Relaxed structures from a DFT study of O on N's site in Si3N4 (P31c)

They can include metastable forms and reference structures, such as a clean host or a free molecule. Learned potentials proposed many of the starting structures, and made any amorphous part.

A periodic cell (N95OSi72, charge -2, atomic moments summing to 0.4 μB), relaxed in r2SCAN:
168
Lattice="0 13.4278 0 11.6288 6.7139 0 -3.8763 6.7139 -11.2395" pbc="T T T"
Si 6.273 16.817 -11.191
Si -1.361 16.853 -11.22
Si -0.22 19.6 -11.236
Si 7.497 19.574 -11.225
N -2.649 8.838 -11.016
N 1.243 11.32 -11.028
N -2.459 13.376 -11.037
N 5.318 13.412 -11.039
N 1.189 15.572 -11.025
N -2.647 17.992 -10.994
N 1.415 20.13 -11.024
N 5.081 22.285 -11.021
Si 5.213 18.954 -9.829
N 2.721 9.356 -9.704
N -1.71 11.109 -9.712
N 2.856 13.119 -9.708
N -1.163 16.034 -9.69
N 6.592 15.966 -9.682
N 2.163 17.829 -9.706
N -1.031 19.838 -9.701
N 6.726 19.914 -9.715
N 6.063 24.548 -9.709
Si 1.319 12.308 -9.604
Si -1.644 12.843 -9.604
Si 6.129 12.858 -9.605
N -0.006 13.42 -9.596
N 7.767 13.409 -9.589
Si 0.314 15.122 -9.596
Si 8.073 15.112 -9.6
Si -2.553 19.005 -9.585
Si 2.27 19.572 -9.61
Si 4.19 21.837 -9.592
N 3.871 20.168 -9.549
N 0 8.955 -8.739
N 3.87 15.655 -8.707
N 7.761 22.405 -8.717
Si -0.219 7.264 -8.426
Si 1.575 9.606 -8.433
Si -1.358 9.985 -8.439
Si 3.658 13.974 -8.424
Si -2.297 16.328 -8.408
Si 5.446 16.333 -8.447
Si 2.531 16.707 -8.436
Si 7.526 20.711 -8.436
Si 6.405 23.432 -8.423
N 5.053 18.012 -8.289
N -2.625 8.82 -8.21
N 1.205 11.295 -8.215
N 5.3 13.439 -8.21
N -2.45 13.465 -8.214
N 1.248 15.539 -8.214
N -2.647 18.015 -8.18
N 1.42 20.164 -8.217
N 5.126 22.281 -8.208
N -1.026 7.023 -6.889
N 2.186 9.032 -6.895
N -1.159 10.808 -6.903
N 6.599 10.823 -6.888
N 2.845 13.722 -6.892
N -1.685 15.746 -6.88
N 6.059 15.75 -6.896
N 2.713 17.535 -6.901
N 6.73 20.458 -6.894
Si 2.247 7.292 -6.797
Si 0.314 11.727 -6.789
Si 8.076 11.734 -6.756
N 0.002 13.428 -6.782
N 7.753 13.434 -6.78
Si -1.628 14.012 -6.786
Si 6.121 14.015 -6.789
Si 1.319 14.553 -6.787
Si 9.07 14.552 -6.783
Si 4.201 18.451 -6.842
N 3.877 20.151 -6.778
Si 5.194 21.269 -6.8
N 3.88 11.191 -5.925
N -0.004 17.908 -5.926
N 7.756 17.909 -5.927
Si -0.228 6.165 -5.606
Si 2.53 10.155 -5.617
Si 5.457 10.542 -5.612
Si 3.661 12.878 -5.614
Si -1.358 16.875 -5.596
Si 6.398 16.874 -5.625
Si 1.572 17.256 -5.625
Si 9.326 17.251 -5.622
Si 7.529 19.599 -5.618
N 1.421 6.696 -5.405
N 5.091 8.853 -5.409
N 1.247 11.314 -5.401
N 8.995 11.319 -5.359
N 5.303 13.408 -5.401
N 1.207 15.566 -5.404
N 8.959 15.566 -5.4
N 5.129 18.048 -5.429
N 9.177 20.119 -5.404
N -1.161 2.633 -4.078
N -1.027 6.404 -4.071
N 2.727 9.331 -4.086
N 6.078 11.115 -4.09
N 2.847 13.125 -4.086
N 6.597 16.055 -4.089
N 2.188 17.831 -4.09
N 9.953 17.824 -4.095
N 6.729 19.856 -4.082
Si 2.25 6.139 -3.984
N 3.88 6.722 -3.977
Si 4.21 8.422 -3.978
Si 1.318 12.306 -3.971
Si 6.128 12.85 -3.966
N 0 13.43 -3.971
N 7.756 13.425 -3.978
Si 0.305 15.14 -3.97
Si 8.067 15.124 -3.97
Si 5.196 19.029 -3.99
Si 9.998 19.559 -3.979
Si 9.067 12.288 -3.892
N 0.007 8.949 -3.13
N 3.881 15.677 -3.131
N 7.785 8.982 -3.031
Si -0.222 7.262 -2.799
Si 7.544 7.287 -2.793
Si 1.58 9.592 -2.81
Si 6.417 10.031 -2.765
Si 3.653 13.991 -2.808
Si 5.453 16.322 -2.808
Si 2.529 16.703 -2.812
Si 10.282 16.694 -2.814
Si 9.384 9.626 -2.716
N 1.429 6.74 -2.599
N 5.142 8.829 -2.597
N 1.222 11.278 -2.591
N 5.29 13.471 -2.604
N 1.278 15.523 -2.609
N 9.004 15.546 -2.595
N 5.077 18.012 -2.604
N 9.172 20.13 -2.592
N 8.991 11.312 -2.482
N 10.246 8.949 -1.367
N 2.702 4.098 -1.278
N 6.72 7.014 -1.273
N 2.184 9.02 -1.271
N 6.459 10.941 -1.311
N 2.852 13.74 -1.276
N 10.61 13.756 -1.272
N 6.048 15.754 -1.274
N 10.477 17.505 -1.28
Si 4.18 5.014 -1.173
N 3.877 6.718 -1.168
Si 2.242 7.282 -1.166
Si 10.054 7.276 -1.196
Si 5.196 7.844 -1.169
Si 0.329 11.691 -1.157
N 0.038 13.374 -1.159
N 7.741 13.45 -1.207
Si 6.141 14.001 -1.175
Si 1.309 14.547 -1.169
Si 9.047 14.535 -1.165
Si 8.085 11.621 -0.888
N -0.07 4.457 -0.302
N 3.837 11.193 -0.287
N 7.757 17.911 -0.313
O 8.506 10.102 -0.195
Si 1.516 3.825 -0.011
Si 7.548 6.174 -0.005
Si 5.423 10.558 -0.013
Si 6.403 16.873 -0.003
Si 9.326 17.247 -0.001

A periodic cell (N95OSi72, charge -3), relaxed in r2SCAN:
168
Lattice="0 13.4278 0 11.6288 6.7139 0 -3.8763 6.7139 -11.2395" pbc="T T T"
Si -1.354 16.847 -11.223
Si 2.526 23.585 -11.237
N -2.633 8.828 -11.006
N 1.244 11.322 -11.023
N -2.445 13.391 -11.039
N 5.321 13.403 -11.041
N 1.19 15.572 -11.031
Si 6.202 16.924 -11.03
N -2.645 17.975 -10.998
N 1.414 20.13 -11.029
N 5.084 22.279 -11.025
Si 5.269 18.799 -9.886
N 2.727 9.349 -9.706
N -1.705 11.108 -9.714
N 2.858 13.121 -9.707
N 6.589 15.874 -9.651
N -1.163 16.028 -9.69
N 2.157 17.827 -9.703
N -1.03 19.827 -9.706
N 6.723 19.897 -9.743
N 6.063 24.543 -9.711
Si 1.322 12.309 -9.602
Si -1.64 12.842 -9.608
Si 6.132 12.856 -9.607
N -0.001 13.423 -9.593
N 7.779 13.38 -9.591
Si 0.32 15.126 -9.597
Si 8.08 15.083 -9.602
Si -2.546 18.986 -9.589
Si 2.284 19.573 -9.616
N 3.88 20.137 -9.553
Si 4.193 21.794 -9.603
N 0.003 8.95 -8.74
N 3.875 15.658 -8.7
N 7.756 22.389 -8.72
Si 7.508 20.686 -8.46
Si -0.219 7.257 -8.433
Si 1.579 9.602 -8.44
Si -1.357 9.98 -8.445
Si 3.664 13.979 -8.425
Si -2.303 16.309 -8.407
Si 5.459 16.345 -8.444
Si 2.535 16.71 -8.433
Si 6.398 23.418 -8.433
N -2.616 8.811 -8.213
N 1.207 11.292 -8.215
N 5.299 13.427 -8.207
N -2.455 13.46 -8.22
N 1.249 15.537 -8.211
N -2.643 17.998 -8.184
N 5.049 18.011 -8.241
N 1.417 20.159 -8.219
N 5.121 22.27 -8.215
N -1.027 7.019 -6.894
N 2.181 9.03 -6.898
N -1.163 10.804 -6.904
N 6.597 10.816 -6.9
N 2.842 13.72 -6.895
N -1.688 15.739 -6.875
N 6.052 15.745 -6.88
N 2.702 17.532 -6.891
N 6.727 20.451 -6.901
Si 2.244 7.289 -6.802
Si 0.311 11.722 -6.791
Si 8.073 11.729 -6.768
N -0.002 13.424 -6.783
N 7.752 13.429 -6.79
Si -1.636 14.005 -6.79
Si 6.121 14.014 -6.791
Si 9.069 14.549 -6.785
Si 1.316 14.551 -6.784
Si 4.192 18.451 -6.824
N 3.87 20.151 -6.761
Si 5.19 21.261 -6.808
N 3.879 11.188 -5.93
N -0.013 17.903 -5.925
N 7.75 17.908 -5.921
Si -0.233 6.161 -5.61
Si 2.529 10.153 -5.623
Si 5.459 10.538 -5.619
Si 3.659 12.877 -5.617
Si -1.368 16.87 -5.585
Si 6.39 16.872 -5.618
Si 1.561 17.252 -5.622
Si 9.321 17.25 -5.62
Si 7.525 19.6 -5.62
N 1.415 6.694 -5.409
N 5.091 8.851 -5.415
N 1.245 11.312 -5.403
N 8.99 11.321 -5.373
N 5.3 13.402 -5.405
N 1.195 15.562 -5.4
N 8.956 15.565 -5.403
N 5.122 18.046 -5.41
N 9.176 20.113 -5.405
N -1.168 2.636 -4.066
N -1.033 6.41 -4.081
N 2.73 9.334 -4.091
N 6.073 11.113 -4.097
N 2.842 13.125 -4.092
N 6.594 16.061 -4.079
N 2.179 17.832 -4.089
N 9.955 17.825 -4.096
N 6.729 19.862 -4.082
Si 2.246 6.14 -3.989
N 3.876 6.723 -3.975
Si 4.212 8.421 -3.982
Si 1.313 12.307 -3.973
Si 6.125 12.848 -3.966
N -0.005 13.428 -3.971
N 7.751 13.428 -4.002
Si 0.292 15.142 -3.959
Si 8.062 15.124 -3.969
Si 5.197 19.034 -3.983
Si 9.992 19.561 -3.971
Si 9.059 12.288 -3.904
N 0.013 8.952 -3.142
N 3.874 15.683 -3.14
N 7.789 8.985 -3.028
Si -0.226 7.265 -2.806
Si 7.551 7.294 -2.79
Si 1.583 9.594 -2.814
Si 6.425 10.037 -2.763
Si 3.643 13.996 -2.813
Si 5.443 16.328 -2.806
Si 2.523 16.707 -2.808
Si 10.286 16.694 -2.816
Si 9.39 9.638 -2.666
N 1.427 6.744 -2.606
N 5.145 8.829 -2.603
N 1.222 11.279 -2.593
N 5.277 13.479 -2.615
N 1.282 15.518 -2.61
N 9.009 15.552 -2.604
N 5.076 18.019 -2.598
N 9.172 20.128 -2.583
N 8.977 11.324 -2.503
N 2.702 4.096 -1.273
N 6.721 7.01 -1.273
N 2.191 9.019 -1.278
N 10.269 8.965 -1.346
N 6.439 10.966 -1.325
N 7.716 13.491 -1.265
N 2.847 13.738 -1.28
N 10.612 13.766 -1.282
N 6.017 15.766 -1.267
N 10.479 17.501 -1.279
Si 4.178 5.011 -1.167
N 3.881 6.717 -1.171
Si 2.247 7.282 -1.174
Si 10.058 7.309 -1.187
Si 5.201 7.844 -1.174
Si 0.328 11.691 -1.156
N 0.037 13.37 -1.156
Si 6.131 14.014 -1.186
Si 1.3 14.549 -1.165
Si 9.04 14.533 -1.173
Si 8.088 11.639 -0.893
N -0.06 4.465 -0.304
O 8.47 10.058 -0.282
N 3.838 11.19 -0.284
N 7.756 17.908 -0.313
Si 1.5 3.819 -0.01
Si 7.553 6.173 -0.005
Si 5.43 10.563 -0.016
Si 3.659 12.885 -0.003
Si 11.39 12.867 0
Si 9.324 17.239 0

A periodic cell (N47OSi36, charge -3), relaxed in r2SCAN with forces of up to 0.31 eV/Å left:
84
Lattice="3.8763 -6.7139 5.6197 -7.7525 0 5.6197 -3.8763 -6.7139 -5.6197" pbc="T T T"
N -3.852 -6.679 -4.029
N -2.682 -8.821 -2.676
N -6.291 -6.667 -2.633
N -2.63 -4.587 -2.637
N -1.574 -11.091 -1.316
N -5.081 -9.332 -1.308
N -8.723 -6.395 -1.275
N -0.953 -6.36 -1.306
N -5.525 -4.418 -1.289
N -1.135 -2.631 -1.321
N -3.779 -6.753 -1.2
Si -5.405 -6.175 -1.202
Si -2.523 -5.604 -1.211
Si -3.488 -8.601 -0.995
Si -1.582 -9.668 0.01
Si -6.205 -9.617 -0.005
Si -7.896 -7.281 -0.02
Si -0.195 -7.212 0.022
Si -5.195 -3.268 -0.029
Si -2.279 -2.882 -0.036
N -6.234 -6.803 0.165
N -2.642 -4.558 0.175
O -3.975 -8.493 0.676
N -1.205 -10.781 1.491
Si -5.277 -7.436 1.524
N -8.732 -7.023 1.495
N -0.959 -6.889 1.536
N -4.984 -4.043 1.515
N -1.658 -2.296 1.488
Si 0.27 -11.674 1.589
Si -2.485 -7.918 1.56
Si -10.292 -7.817 1.609
Si -3.505 -4.97 1.647
Si -1.592 -0.559 1.603
N -5.954 -9.098 1.664
N -3.762 -6.598 1.802
N -7.723 -4.481 2.449
N -3.88 -11.149 2.5
N 0.057 -4.423 2.513
Si -4.063 -12.844 2.801
Si -2.283 -10.504 2.802
Si -5.289 -10.16 2.821
Si -7.879 -6.196 2.767
Si -0.164 -6.1 2.802
Si -6.151 -3.83 2.774
Si 1.635 -3.766 2.826
Si -9.09 -3.456 2.76
Si -1.304 -3.399 2.802
N -6.228 -6.684 2.938
N -6.48 -11.396 3.021
N 1.467 -6.679 3.013
N -2.582 -4.539 3.023
N -6.519 -2.139 3.002
N -2.613 -8.836 3.083
N -5.033 -9.332 4.347
N -0.981 -6.369 4.335
N -5.551 -4.402 4.312
Si -3.547 -8.416 4.447
Si -5.465 -6.149 4.388
Si 2.302 -6.069 4.421
Si -2.531 -5.583 4.411
Si -7.42 -1.708 4.42
Si -6.406 -12.325 4.461
N -3.837 -6.715 4.486
N -3.889 -2.245 5.219
N -7.766 -8.883 5.276
N 0.026 -8.929 5.274
Si -6.233 -9.577 5.59
Si -0.181 -7.238 5.595
Si -5.218 -3.272 5.591
N -6.527 -11.275 5.814
N -2.607 -8.833 5.836
N -6.276 -6.718 5.802
N 1.459 -6.715 5.799
N -2.664 -4.602 5.813
N -6.491 -2.107 5.794
N -5.564 -9.021 7.126
N -0.987 -7.016 7.141
N -5.009 -4.086 7.121
Si -2.527 -7.833 7.246
Si -5.487 -7.284 7.238
Si -3.551 -5.016 7.245
N -3.85 -6.726 7.261
N -3.841 -6.733 10.066

A periodic cell (N47OSi36, charge -2, net moment 1 μB), relaxed in HSE06:
84
Lattice="3.8763 -6.7139 5.6197 -7.7525 0 5.6197 -3.8763 -6.7139 -5.6197" pbc="T T T"
N -3.867 -6.711 -3.974
N -6.348 -6.654 -2.603
N -2.616 -4.579 -2.595
N -2.631 -8.803 -2.471
N -1.382 -11.168 -1.352
N -5.169 -9.169 -1.297
N -8.793 -6.391 -1.266
N -1.028 -6.364 -1.264
N -5.592 -4.358 -1.265
N -1.155 -2.608 -1.275
N -3.897 -6.661 -1.203
Si -5.499 -6.11 -1.178
Si -2.588 -5.578 -1.164
Si -3.544 -8.485 -0.888
O -3.107 -9.99 -0.191
Si -6.216 -9.555 -0.005
Si -7.991 -7.235 0.02
Si -0.265 -7.25 0.031
Si -5.23 -3.242 0.001
Si -2.303 -2.863 0.01
Si -1.474 -10.016 0.058
N -6.348 -6.704 0.215
N -2.678 -4.54 0.217
Si -2.537 -7.865 1.426
N -5.592 -8.995 1.537
N -1.03 -6.891 1.539
N -5.029 -4.046 1.542
N -1.678 -2.284 1.531
Si 0.318 -11.725 1.649
N -1.164 -10.862 1.566
Si -5.488 -7.251 1.629
N -8.795 -6.996 1.553
Si -1.627 -0.546 1.647
Si -10.318 -7.845 1.726
N -3.884 -6.656 1.693
Si -3.554 -4.988 1.653
N -3.886 -11.166 2.532
N -7.75 -4.451 2.498
N 0.032 -4.401 2.623
Si -4.111 -12.844 2.824
Si -2.313 -10.499 2.806
Si -5.223 -10.12 2.809
Si -7.984 -6.138 2.825
Si -0.224 -6.098 2.829
Si -6.177 -3.809 2.814
Si -9.103 -3.42 2.806
Si 1.628 -3.778 2.922
Si -1.339 -3.362 2.864
N -6.476 -11.312 3.013
N -2.717 -8.818 2.956
N -6.336 -6.656 3.019
N 1.413 -6.682 3.028
N -2.611 -4.555 3.031
N -6.545 -2.123 3.03
N -5.063 -9.293 4.345
Si -3.568 -8.383 4.408
N -1.036 -6.381 4.358
Si -5.516 -6.121 4.449
Si 2.295 -6.131 4.427
Si -2.564 -5.556 4.448
N -5.578 -4.379 4.357
Si -6.453 -12.282 4.455
N -3.882 -6.68 4.468
Si -7.423 -1.71 4.48
N -7.83 -8.94 5.34
N 0.002 -8.918 5.318
N -3.924 -2.209 5.343
Si -6.238 -9.571 5.614
Si -0.215 -7.228 5.622
Si -5.247 -3.263 5.657
N -6.537 -11.273 5.845
N -2.632 -8.787 5.817
N -6.339 -6.746 5.821
N 1.438 -6.717 5.82
N -2.701 -4.54 5.834
N -6.528 -2.12 5.891
N -5.577 -9.01 7.148
N -1.033 -6.994 7.157
N -5.051 -4.076 7.175
Si -2.568 -7.813 7.257
Si -5.525 -7.275 7.257
N -3.888 -6.693 7.273
Si -3.576 -4.984 7.273
N -3.845 -6.743 10.084

A periodic cell (N47OSi36, charge -3), relaxed in HSE06:
84
Lattice="3.8763 -6.7139 5.6197 -7.7525 0 5.6197 -3.8763 -6.7139 -5.6197" pbc="T T T"
N -3.879 -6.74 -4.039
N -2.615 -8.836 -2.66
N -6.381 -6.721 -2.628
N -2.624 -4.674 -2.597
N -5.066 -9.328 -1.297
N -3.962 -6.756 -1.344
N -8.782 -6.407 -1.277
N -1.151 -2.669 -1.297
N -1.652 -11.12 -1.232
Si -5.517 -6.173 -1.221
N -5.611 -4.432 -1.249
Si -3.395 -8.475 -1.115
Si -2.491 -5.797 -1.119
O -2.177 -7.353 -0.181
Si -6.17 -9.616 -0.027
Si -7.961 -7.281 -0.014
Si -0.364 -7.214 -0.009
Si -5.234 -3.316 0.011
Si -2.304 -2.963 -0.014
Si -1.71 -9.787 0.152
N -6.313 -6.781 0.188
N -2.667 -4.641 0.2
N -5.561 -9.058 1.521
N -8.762 -6.997 1.501
N -4.992 -4.135 1.54
N -1.687 -2.358 1.516
Si 0.268 -11.734 1.649
N -1.228 -10.889 1.563
Si -2.356 -7.964 1.615
Si -10.297 -7.828 1.609
Si -5.435 -7.321 1.602
Si -3.522 -5.107 1.628
Si -1.624 -0.615 1.637
N -0.888 -6.986 1.676
N -3.812 -6.812 1.657
N -7.717 -4.411 2.337
N -3.894 -11.175 2.529
N 0.037 -4.451 2.565
Si -7.895 -6.088 2.724
Si -4.117 -12.864 2.803
Si -2.309 -10.512 2.84
Si -5.244 -10.147 2.833
Si -6.16 -3.831 2.785
Si -9.134 -3.496 2.778
Si -1.341 -3.451 2.833
N -6.268 -6.656 2.948
Si -0.156 -6.132 2.888
Si 1.618 -3.811 2.88
N -6.504 -11.338 3.019
N -2.611 -4.643 3.022
N -6.511 -2.141 3.039
N 1.477 -6.678 3.059
N -2.661 -8.85 3.152
N -8.515 -6.113 4.279
N -5.583 -4.413 4.337
N -5.115 -9.316 4.367
N -1.002 -6.394 4.403
Si -5.534 -6.162 4.447
Si -7.441 -1.728 4.44
Si -6.447 -12.301 4.471
Si -3.602 -8.434 4.504
N -3.886 -6.724 4.487
Si 2.283 -6.103 4.475
Si -2.556 -5.618 4.453
N -0.003 -8.988 5.324
N -7.91 -8.923 5.338
N -3.885 -2.26 5.314
Si -6.344 -9.567 5.623
Si -0.207 -7.295 5.635
Si -5.231 -3.299 5.625
N -6.584 -11.282 5.836
N -6.344 -6.791 5.813
N 1.435 -6.782 5.829
N -2.691 -4.59 5.831
N -6.493 -2.124 5.813
N -2.642 -8.862 5.883
N -5.641 -9.041 7.16
N -1.04 -7.025 7.153
N -5.037 -4.116 7.158
Si -2.568 -7.847 7.274
Si -5.549 -7.31 7.254
N -3.89 -6.74 7.27
Si -3.575 -5.036 7.259
N -3.855 -6.742 10.072

A periodic cell (N47OSi36, charge -4, net moment 1 μB), relaxed in HSE06:
84
Lattice="3.8763 -6.7139 5.6197 -7.7525 0 5.6197 -3.8763 -6.7139 -5.6197" pbc="T T T"
N -3.874 -6.744 -4.042
N -2.657 -8.835 -2.613
N -6.38 -6.713 -2.632
N -2.61 -4.669 -2.6
N -1.583 -11.156 -1.271
N -5.109 -9.347 -1.299
N -3.959 -6.717 -1.347
N -8.779 -6.407 -1.276
N -5.631 -4.41 -1.258
N -1.144 -2.673 -1.298
Si -5.508 -6.154 -1.226
Si -2.487 -5.803 -1.119
Si -3.451 -8.505 -0.947
O -2.143 -7.349 -0.21
Si -6.19 -9.62 -0.021
Si -7.963 -7.283 -0.007
Si -0.359 -7.218 -0.007
Si -5.237 -3.301 -0.001
Si -2.3 -2.96 -0.015
Si -1.671 -9.799 0.121
N -6.318 -6.776 0.178
N -2.659 -4.632 0.201
N -5.634 -9.062 1.548
Si -2.435 -7.985 1.53
N -8.764 -7.007 1.512
N -4.989 -4.103 1.532
N -1.684 -2.355 1.514
N -1.214 -10.899 1.558
Si -5.416 -7.329 1.574
Si -3.524 -5.082 1.632
Si -1.619 -0.611 1.638
Si 0.276 -11.742 1.654
Si -10.305 -7.848 1.651
N -0.908 -7.002 1.667
N -3.822 -6.756 1.682
N -7.708 -4.414 2.325
N -3.897 -11.169 2.512
N 0.04 -4.463 2.58
Si -7.885 -6.093 2.726
Si -4.114 -12.857 2.803
Si -2.311 -10.489 2.814
Si -5.251 -10.147 2.832
Si -6.156 -3.829 2.78
Si -9.121 -3.499 2.776
Si -1.334 -3.451 2.837
N -6.257 -6.657 2.934
Si -0.17 -6.152 2.875
Si 1.61 -3.794 2.904
N -6.499 -11.353 3.021
N -2.61 -4.635 3.023
N -6.508 -2.141 3.041
N -2.673 -8.838 3.135
N 1.462 -6.712 3.058
N -8.492 -6.088 4.284
N -5.585 -4.411 4.334
N -5.098 -9.329 4.369
N -1.006 -6.392 4.405
Si -5.534 -6.163 4.436
Si -2.561 -5.614 4.448
Si -6.449 -12.309 4.474
Si -3.595 -8.43 4.49
N -3.887 -6.722 4.492
Si 2.29 -6.124 4.456
Si -7.433 -1.738 4.45
N 0.001 -8.98 5.315
N -7.864 -8.924 5.325
N -3.902 -2.26 5.312
Si -6.319 -9.576 5.622
Si -0.205 -7.289 5.632
Si -5.239 -3.301 5.633
N -6.569 -11.291 5.841
N -6.335 -6.782 5.814
N 1.439 -6.781 5.824
N -2.709 -4.596 5.835
N -6.5 -2.131 5.83
N -2.64 -8.847 5.88
N -5.618 -9.045 7.157
N -1.037 -7.025 7.155
N -5.047 -4.109 7.165
Si -2.568 -7.842 7.276
Si -5.549 -7.314 7.25
N -3.893 -6.738 7.279
Si -3.588 -5.032 7.269
N -3.847 -6.759 10.073

A periodic cell (N47OSi36, charge -5), relaxed in HSE06:
84
Lattice="3.8763 -6.7139 5.6197 -7.7525 0 5.6197 -3.8763 -6.7139 -5.6197" pbc="T T T"
N -3.866 -6.741 -4.045
N -6.378 -6.692 -2.654
N -2.654 -8.829 -2.612
N -2.611 -4.662 -2.599
N -1.584 -11.148 -1.273
N -5.136 -9.347 -1.262
N -3.965 -6.676 -1.343
N -8.771 -6.417 -1.276
N -5.649 -4.387 -1.263
N -1.139 -2.675 -1.308
Si -5.513 -6.129 -1.243
Si -2.477 -5.807 -1.124
Si -3.601 -8.464 -0.693
O -2.151 -7.313 -0.188
Si -6.232 -9.652 -0.002
Si -7.94 -7.297 -0.009
Si -0.361 -7.222 -0.012
Si -5.234 -3.287 -0.009
Si -2.288 -2.948 -0.018
Si -1.699 -9.785 0.123
N -6.297 -6.793 0.142
N -2.632 -4.613 0.2
Si -5.217 -7.443 1.406
Si -2.47 -7.938 1.534
N -8.753 -7.014 1.495
N -4.972 -4.062 1.529
N -1.679 -2.34 1.517
N -1.221 -10.892 1.562
N -5.765 -9.121 1.593
Si -1.61 -0.598 1.629
Si 0.272 -11.74 1.66
Si -10.295 -7.861 1.666
N -0.882 -7.007 1.669
Si -3.497 -5.013 1.654
N -3.754 -6.649 1.799
N -7.699 -4.433 2.317
N -3.914 -11.163 2.513
N 0.046 -4.454 2.59
Si -7.819 -6.14 2.7
Si -4.118 -12.852 2.799
Si -2.328 -10.472 2.806
Si -5.291 -10.165 2.844
Si -6.152 -3.841 2.774
Si -9.111 -3.515 2.769
N -6.19 -6.689 2.856
Si -0.16 -6.142 2.869
Si 1.608 -3.758 2.912
Si -1.304 -3.419 2.861
N -6.509 -11.393 3.031
N 1.47 -6.709 3.049
N -2.593 -4.579 3.049
N -6.511 -2.149 3.035
N -2.694 -8.829 3.134
N -8.475 -6.118 4.253
N -5.589 -4.429 4.325
N -5.107 -9.346 4.381
N -1.004 -6.386 4.398
Si -5.533 -6.197 4.378
Si 2.294 -6.112 4.445
Si -2.566 -5.616 4.437
Si -7.431 -1.742 4.446
Si -6.444 -12.329 4.486
Si -3.609 -8.436 4.494
N -3.882 -6.732 4.51
N 0.008 -8.97 5.304
N -7.882 -8.931 5.329
N -3.926 -2.277 5.294
Si -6.336 -9.58 5.625
Si -0.202 -7.281 5.624
Si -5.259 -3.317 5.63
N -6.576 -11.297 5.843
N -6.327 -6.804 5.785
N 1.443 -6.775 5.813
N -2.729 -4.627 5.838
N -6.511 -2.138 5.824
N -2.64 -8.844 5.877
N -1.036 -7.026 7.15
N -5.621 -9.055 7.155
Si -5.555 -7.32 7.235
N -5.057 -4.123 7.163
Si -2.568 -7.847 7.275
N -3.898 -6.754 7.285
Si -3.604 -5.047 7.273
N -3.85 -6.767 10.077

A periodic cell (N47OSi36, charge -2, net moment 1 μB), relaxed in DD-RSH-CAM with forces of up to 0.12 eV/Å left:
84
Lattice="3.8763 -6.7139 5.6197 -7.7525 0 5.6197 -3.8763 -6.7139 -5.6197" pbc="T T T"
N -3.867 -6.712 -3.981
N -6.346 -6.644 -2.61
N -2.612 -4.587 -2.602
N -2.641 -8.807 -2.493
N -1.39 -11.174 -1.355
N -5.164 -9.186 -1.294
N -8.79 -6.39 -1.265
N -1.031 -6.368 -1.262
N -5.593 -4.354 -1.262
N -1.158 -2.607 -1.273
N -3.902 -6.656 -1.214
Si -5.5 -6.106 -1.182
Si -2.591 -5.58 -1.167
Si -3.544 -8.483 -0.91
O -3.071 -9.953 -0.225
Si -6.213 -9.555 -0.001
Si -0.269 -7.25 0.037
Si -7.988 -7.236 0.022
Si -5.23 -3.241 0.007
Si -2.307 -2.864 0.013
Si -1.467 -10.024 0.057
N -6.343 -6.713 0.208
N -2.69 -4.538 0.211
N -5.587 -8.996 1.54
Si -2.527 -7.856 1.452
N -1.019 -6.884 1.549
N -5.033 -4.048 1.545
N -1.68 -2.287 1.533
Si 0.313 -11.727 1.647
N -1.172 -10.865 1.568
Si -5.486 -7.25 1.627
N -8.793 -6.993 1.552
Si -1.625 -0.549 1.646
Si -10.317 -7.842 1.715
N -3.884 -6.654 1.693
Si -3.557 -4.99 1.652
N -3.886 -11.163 2.542
N -7.752 -4.451 2.516
N 0.032 -4.401 2.633
Si -4.109 -12.84 2.825
Si -2.316 -10.495 2.811
Si -5.223 -10.12 2.813
Si -7.987 -6.137 2.829
Si -0.217 -6.094 2.837
Si -6.18 -3.809 2.817
Si -9.106 -3.422 2.81
Si 1.626 -3.781 2.918
Si -1.34 -3.368 2.864
N -6.471 -11.319 3.007
N -2.726 -8.818 2.973
N 1.419 -6.676 3.022
N -6.336 -6.646 3.013
N -2.606 -4.566 3.026
N -6.556 -2.126 3.024
N -5.068 -9.295 4.351
Si -3.574 -8.383 4.419
N -1.033 -6.378 4.364
Si -5.517 -6.121 4.448
Si 2.298 -6.134 4.423
Si -2.566 -5.56 4.448
N -5.576 -4.379 4.357
Si -6.452 -12.284 4.452
N -3.885 -6.681 4.468
Si -7.424 -1.71 4.475
N 0 -8.918 5.335
N -7.834 -8.939 5.352
N -3.918 -2.209 5.358
Si -6.244 -9.572 5.618
Si -0.215 -7.23 5.627
Si -5.242 -3.262 5.657
N -6.552 -11.271 5.838
N -2.627 -8.782 5.819
N -6.34 -6.759 5.815
N 1.442 -6.73 5.813
N -2.709 -4.538 5.829
N -6.516 -2.111 5.877
N -5.581 -9.012 7.151
N -1.032 -6.991 7.161
N -5.05 -4.077 7.173
Si -2.567 -7.811 7.258
Si -5.524 -7.276 7.254
N -3.888 -6.694 7.271
Si -3.577 -4.986 7.27
N -3.844 -6.744 10.078
